HSE06 run on rhombohedral intermetallic Nb2Ti3Mn in #166 finished: c44 = 73.20 GPa, Poisson's ratio from the Hill-averaged bulk and shear moduli = 0.290, vL (polycrystal) = 6.402 km s⁻¹, transverse elastic wave velocity in the polycrystal = 3.482 km s⁻¹, θD from elastic constants = 458.5 K
r2SCAN run on monoclinic PbMgCd2Zn2Se6 in #8 finished: conduction-band effective mass = 0.32 m_e
r2SCAN run on monoclinic Li2SiSe2S in #9 finished: calculated E_gap = 3.23 eV
r2SCAN+D3(BJ) run on hexagonal vanadium(IV) telluride (VTe2) in #186 finished: density of states within about 0.2 eV of the Fermi energy = 0.688 states/eV per atom, DOS spin polarization near EF = 74.42 %, maximum spin magnetic moment on a single atom = 1.629 μB
PBEsol run on trigonal Ga3AlN3As in #156 finished: density of states within about 0.2 eV of the Fermi energy = 0.158 states/eV per atom
PBEsol run on tetragonal CaAgAs (calcium silver arsenide) in #139 (remark: without LO-TO splitting) finished: highest Γ-point phonon frequency = 198 cm-1
RPA@r2SCAN run on tetragonal MgK2ZnH5F in #107 (remark: doubtful: the cell and its end members may not have kept one structure) finished: alloy formation enthalpy from the Fm-3m parent compounds MgK2ZnF6 and MgK2ZnH6 = -1.971 meV atom⁻¹
rigid-ion Morse (force field) run on monoclinic SiGeO4 in #15 finished: alloy formation enthalpy from the C2/c parent compounds SiO2 and GeO2 = 10.24 meV atom⁻¹
PET-MAD-S 1.6 (machine-learned potential) run on tetragonal intermetallic Cd5Cu in #123, at the lattice parameters of Au5Cu finished: lowest zone-center optical phonon frequency (negative if imaginary) = 48.61 cm-1
HISS run on BeHg3S4 in I-42m, +1% biaxial strain in the (001) plane (remark: without LO-TO splitting) finished: highest Γ-point phonon frequency = 492 cm-1
PBEsol run on hexagonal MgAlB4 (magnesium aluminum boride) in #191 finished: volume = 8.9 Å^3/atom
HSEsol run on orthorhombic Ba2SnGe (barium tin germanide) in #38 finished: density of states within about 0.2 eV of the Fermi energy = 0.269 states/eV per atom, mean Fermi speed = 3.067 10⁵ m/s, VRH shear modulus G = 20.45 GPa, Young's modulus E in the Hill approximation = 51.08 GPa, Poisson's ratio from the Hill-averaged bulk and shear moduli = 0.249, vL (polycrystal) = 3.337 km s⁻¹
PET-OMat-S (machine-learned potential) run on monoclinic TaWB2 (tantalum tungsten boride) in #5 finished: largest normal-mode wavenumber at the simulation cell's Brillouin-zone center = 655.1 cm-1
optB86b-vdW run on cubic intermetallic Rh2CuPb in #225 finished: density of states within about 0.2 eV of the Fermi energy = 0.403 states/eV per atom, mean Fermi speed = 5.094 10⁵ m/s
HSE06 run on cubic Ca4Zr3PbO12 (calcium zirconium lead oxide) in #229 finished: calculated E_gap = 4.47 eV
PBEsol+U+D3(BJ)-ATM run on Li2ZnBr4 in P-42m finished: K0 = 19 GPa
PET-OMat-S (machine-learned potential) run on hexagonal Sc3NiGa3Si2 (scandium nickel gallium silicide) in #189 finished: c44 = 76.13 GPa, Poisson's ratio from the Hill-averaged bulk and shear moduli = 0.257, vL (polycrystal) = 5.767 km s⁻¹, transverse elastic wave velocity in the polycrystal = 3.297 km s⁻¹, θD from elastic constants = 427.7 K
r2SCAN+rVV10 run on rhombohedral MgFeF6 (magnesium iron fluoride) in #148, biaxially strained by +1.6% in the (0001) plane finished: density of states within about 0.2 eV of the Fermi energy = 0.624 states/eV per atom, DOS spin polarization near EF = 100 %, maximum spin magnetic moment on a single atom = 3.389 μB, total energy per atom referenced to zero strain = 0.562 meV atom⁻¹, average in-plane stress (tensile positive) = 0.583 GPa
PBEsol run on monoclinic MgBe3H4F4 in #5 finished: static εr = 4.0
r2SCAN run on orthorhombic In5P4Sb in #44, biaxially strained by -2.4% in the (100) plane (remark: without LO-TO splitting) finished: highest Γ-point phonon frequency = 346 cm-1
AM05 run on Al4Se5S in P1 finished: harmonic average of the effective mass of holes over crystal directions = 1.158 m_e, alloy formation enthalpy from the Cc parent compounds Al2Se3 and Al2S3 = 5.022 meV atom⁻¹
r2SCAN+rVV10 run on rhombohedral Hf2InN (hafnium indium nitride) in #160 finished: formation energy = -1.22 eV atom⁻¹
PBEsol+SOC run on cubic intermetallic Sc4FeRu3 in #229 finished: magnetic moment = 0.21 μ_B/atom
HSE06 run on Sr2RuGaN in P4/mmm (remark: doubtful: it includes the strain energy of another functional's geometry) finished: formation energy = -0.34 eV atom⁻¹
BEEF-vdW run on trigonal NaAgTiF6 (sodium silver titanium fluoride) in #149 finished: lowest zone-center optical phonon frequency (negative if imaginary) = -35.21 cm-1
SevenNet-0 (machine-learned potential) run on tetragonal intermetallic PdAuAgIn in #131 finished: K0 = 114 GPa
r2SCAN run on LiNbO3-type zinc tin trioxide, biaxially strained by +3% in the (11-20) plane finished: unit-cell edge length a = 5.357 Å, unit cell dimension c = 14.44 Å, density ρ = 6.632 g/cm^3, average distance from each atom to its closest neighbor = 2.011 Å, d_min(Sn–first shell) = 2.039 Å, distance from Sn to its farthest first-shell neighbor = 2.150 Å; vs measured: unstrained ZnSnO3 (R3c): a = 5.262, c = 14.003 Å (powder)
HSE06 run on tetragonal Si7C in #121 finished: calculated E_gap = 0.98 eV
WC run on orthorhombic Sr2CuGe (strontium copper germanide) in #38 finished: density of states within about 0.2 eV of the Fermi energy = 0.591 states/eV per atom, mean Fermi speed = 3.480 10⁵ m/s
HSE06 run on trigonal Zr4V2C3 (zirconium vanadium carbide) in #157 finished: formation energy = -0.53 eV atom⁻¹
Stillinger-Weber (force field) run on orthorhombic CdZnHg2STe3 in #38, -2.4% equibiaxial strain in (001), other strain components zero (remark: without LO-TO splitting) finished: highest Γ-point phonon frequency = 356 cm-1
PBEsol run on hexagonal zinc monosulfide (ZnS) in #186, external pressure of 10 GPa (remark: without LO-TO splitting) finished: highest Γ-point phonon frequency = 387 cm-1; vs measured: ZnS (F-43m) at ambient pressure: highest zone-centre phonon 276.9 cm⁻¹ (inelastic neutron scattering at room temperature)